Simulation summary

Q: What does r²SCAN+rVV10 give for a Pb substitutional on In (site 3 of 3) in monoclinic InAlP₂ [No. 6] (1 out of 6)?
A: The calculated widest gap in the density of states around EF is 0.365 eV and the calculated gap between the highest occupied and lowest unoccupied levels is 0.000 eV.
Measurements on Al0.5In0.5P (alloy, F-43m) find a smallest direct gap of 2.61 eV (film, 6e+17 carriers per cm³, p-type cladding layer in laser structure, photoreflectance).

Q: What does GW (G₀W₀@HSE06) give for K2Pb2O3 [I213]?
A: The calculated widest gap in the density of states around EF is 2.880 eV and the calculated gap between the highest occupied and lowest unoccupied levels is 2.880 eV.

Q: What does HSE06+D3(BJ) give for neutral interstitial In in trigonal In₆Ga₂Se₇S [No. 156] (48-site supercell)?
A: The calculated widest gap in the density of states around EF is 0.974 eV and the calculated gap between the highest occupied and lowest unoccupied levels is 0.000 eV.

Task: estimate the B3PW91 result for cubic trilithium tantalate [No. 217].
Answer: calculated widest gap in the density of states around EF 6.283 eV and calculated gap between the highest occupied and lowest unoccupied levels 6.283 eV
When Li3TaO4 (alloy, Fm-3m) is measured, the band gap is 4.65 eV.

Task: estimate the WC result for a S substitutional on Cl (1-fold site) in diaboleite (H₄Pb₂CuO₄Cl₂) (1 out of 4) (remark: doubtful: the moment doesn't fit the electron count, so bands are partly filled on this k-mesh).
Answer: calculated widest gap in the density of states around EF 1.506 eV and calculated gap between the highest occupied and lowest unoccupied levels 0.000 eV

Q: What does OFR2 give for zinc blende carborundum?
A: The calculated widest gap in the density of states around EF is 1.395 eV and the calculated gap between the highest occupied and lowest unoccupied levels is 1.395 eV.
When it is measured, the band gap is 2.2 eV (3C, bulk).

Q: What does HSE06 give for monoclinic Rb₃KAu₂Sb₂ [No. 6]?
A: The calculated widest gap in the density of states around EF is 1.562 eV and the calculated gap between the highest occupied and lowest unoccupied levels is 1.562 eV.

Task: estimate the HSE12s result for a Te substitutional on S (next to 4 Cd) in trigonal CdHgSSe [No. 156] (1 out of 9).
Answer: calculated widest gap in the density of states around EF 0.600 eV and calculated gap between the highest occupied and lowest unoccupied levels 0.600 eV

Task: estimate the HSE06 result for a Pb substitutional on Si in chalcopyrite zinc silicon diphosphide [No. 122] (1 out of 8).
Answer: calculated widest gap in the density of states around EF 1.861 eV and calculated gap between the highest occupied and lowest unoccupied levels 1.861 eV
In the lab, undoped ZnSiP2 (I-42d) shows a band gap of 2.07 eV (experimental pseudodirect gap quoted from Landolt-Börnstein).

Q: What does r²SCAN give for a Ni substitutional on Fe in monoclinic iron(III) arsenate (1 out of 8) (remark: not the ground state)?
A: The calculated widest gap in the density of states around EF is 0.989 eV and the calculated gap between the highest occupied and lowest unoccupied levels is 0.463 eV.

Task: estimate the DD-RSH-CAM result for a N substitutional on O (site 3 of 6) in monoclinic CsAuI₄O₁₂ [No. 5] (4.17% N substitution).
Answer: calculated widest gap in the density of states around EF 5.072 eV, calculated gap between the highest occupied and lowest unoccupied levels 5.072 eV, M_tot per cell 1 Bohr magnetons and maximum spin magnetic moment on a single atom 0.691 Bohr magnetons
Experimentally, undoped CsAuI4O12 (C2) has a band gap of 2.6 eV.

Q: What does HSE06 give for a Se substitutional on I (site 1 of 2) in rhombohedral Na₂SrSnI₆ [No. 146] (1 out of 18)?
A: The calculated widest gap in the density of states around EF is 2.620 eV, the calculated gap between the highest occupied and lowest unoccupied levels is 0.775 eV, the M_tot per cell is 1 Bohr magnetons and the maximum spin magnetic moment on a single atom is 0.204 Bohr magnetons.